## Au<sub>2</sub>MgSn (space group #123)
PBEsol+SOC results
mean atomic volume: 18.8 Å³/atom

## Ga4Al2Sb5As (space group C222)
HISS results
mean atomic volume: 22.2 Å³/atom

## TiAgCu (space group I4mm)
DFT (r2SCAN) results
mean atomic volume: 15.1 Å³/atom

## A15 Cr<sub>3</sub>Pt, 4.5 GPa
PET-MAD-S 1.6 (machine-learned potential) results
mean atomic volume: 12.3 Å³/atom
measured: Cr3Pt (Pm-3n) at ambient pressure: volume 13.08 Å³/atom (diffraction)

## O<sub>4</sub>SnTi (space group #119)
rigid-ion Morse (force field) results
mean atomic volume: 12.3 Å³/atom

## Be<sub>3</sub>S<sub>5</sub>SeZn<sub>3</sub> (space group #156)
DFT (r2SCAN) results
mean atomic volume: 17.5 Å³/atom

## LiAsF6 (space group C2/m)
DFT (PBEsol) results
mean atomic volume: 12.7 Å³/atom

## BaO<sub>6</sub>Sb<sub>2</sub> (space group #123), -2% (001) biaxial strain
DFT (PBEsol) results
mean atomic volume: 13.7 Å³/atom
measured: unstrained BaO6Sb2 (P-31m): volume 15.59 Å³/atom (294 K, diffraction)

## ScTiP2 (space group R-3m)
MACE-MPA-0 (machine-learned potential) results
mean atomic volume: 16.7 Å³/atom

## ordered Cs<sub>0.25</sub>Rb<sub>0.25</sub>Li<sub>0.5</sub>Br<sub>0.25</sub>Cl<sub>0.75</sub> (space group #8)
DFT (PBEsol) results
mean atomic volume: 28.7 Å³/atom

## GeHf<sub>2</sub>S<sub>4</sub>Se<sub>2</sub> (space group #8), -1% strain applied along the [010] axis
r2SCAN+D3(BJ) results
mean atomic volume: 23.2 Å³/atom

## Ca<sub>3</sub>NSb (space group #194)
DFT (PBEsol) results
mean atomic volume: 23.4 Å³/atom
measured: Ca3NSb (Pm-3m): volume 22.87 Å³/atom (diffraction)

## HfN<sub>2</sub>Sn<sub>3</sub>Zr<sub>4</sub> (space group #69)
hybrid DFT (HSE06) results
mean atomic volume: 19.3 Å³/atom

## CaClNSr (space group #160)
PET-MAD-S 1.6 (machine-learned potential) results
mean atomic volume: 21.1 Å³/atom

## AsNbS (space group #71)
hybrid DFT (HSE06) results
mean atomic volume: 17.2 Å³/atom

## ZrTa3Si3GeTe4 (space group Cm)
rVV10 results
mean atomic volume: 22.4 Å³/atom

## D019 AlZr<sub>3</sub>
hybrid DFT (HSE06) results
mean atomic volume: 21.1 Å³/atom
measured: AlZr3 (Pm-3m): volume 21.18 Å³/atom (diffraction)

## rhombohedral BaO<sub>3</sub>Ti (space group #160), 4 GPa
PET-OMAD-S (machine-learned potential) results
mean atomic volume: 12.4 Å³/atom
measured: BaO3Ti (R3m) at ambient pressure: volume 12.84 Å³/atom (diffraction)

## CsClF6 (space group R-3m)
hybrid DFT (HSE06) results
mean atomic volume: 19.2 Å³/atom

## rock-salt SnTe, +1% (111) biaxial strain
PET-OMat-S (machine-learned potential) results
mean atomic volume: 33.1 Å³/atom
measured: unstrained SnTe (Fm-3m): volume 31.55 Å³/atom (diffraction)

## AgIn<sub>2</sub>La (space group #160)
DFT (PBEsol) results
mean atomic volume: 24.2 Å³/atom

## F<sub>8</sub>InPd<sub>2</sub> (space group #12), -0.5% strain applied along the [010] axis
DFT (r2SCAN) results
mean atomic volume: 13.6 Å³/atom

## In<sub>2</sub>K (space group #74)
DFT (r2SCAN) results
mean atomic volume: 31.9 Å³/atom

## KNaS (space group #129)
mBEEF results
mean atomic volume: 27.8 Å³/atom

## CuRhZn<sub>2</sub> (space group #99)
TPSS results
mean atomic volume: 13.1 Å³/atom

## AgBa<sub>2</sub>Sb (space group #160)
DFT (PBEsol) results
mean atomic volume: 41.7 Å³/atom

## GeRu<sub>2</sub>SiY (space group #107)
rMS-RPBEl results
mean atomic volume: 17.1 Å³/atom

## AgCu<sub>4</sub>Li<sub>5</sub> (space group #65)
hybrid DFT (HSE06) results
mean atomic volume: 14.3 Å³/atom

## Ca2Mg3CdSb4 (space group Cm)
DFT (LDA) results
mean atomic volume: 26.6 Å³/atom

## HfMo<sub>3</sub>S<sub>6</sub>Te<sub>2</sub> (space group #156)
HSE06+D3(BJ) results
mean atomic volume: 19.1 Å³/atom

## As<sub>3</sub>Sc<sub>6</sub>Se<sub>2</sub>Te (space group #12)
hybrid DFT (HSE06) results
mean atomic volume: 21.1 Å³/atom

## BN<sub>4</sub>PSi (space group #146), +1.5% (10-10) biaxial strain
r2SCAN+D4 results
mean atomic volume: 11.9 Å³/atom